* high-pressure delta-V2O5: HSE06 crystallographic density D_x 4.221 g/cm³, ⟨d_NN⟩ 1.666 angstrom, cell parameter a 11.76 angstrom, unit cell dimension b 4.644 angstrom, c lattice constant 5.393 angstrom, cell angle beta (conventional cell) 103.7 ° [measured: a = 11.964, b = 4.699, c = 5.325 Å (powder, on the paper's own axes); V2O5 (Pmmn): density 3.35 g/cm³ (298 K)]
* rhombohedral Ca2Sr6N4Se (R3m): HSE06 crystallographic density D_x 3.543 g/cm³, ⟨d_NN⟩ 2.567 angstrom, cell parameter a 7.766 angstrom, c lattice constant 19.95 angstrom, average distance between Ca and its 3 nearest neighbours 2.468 angstrom, average distance between Sr and its 3 nearest neighbours 2.644 angstrom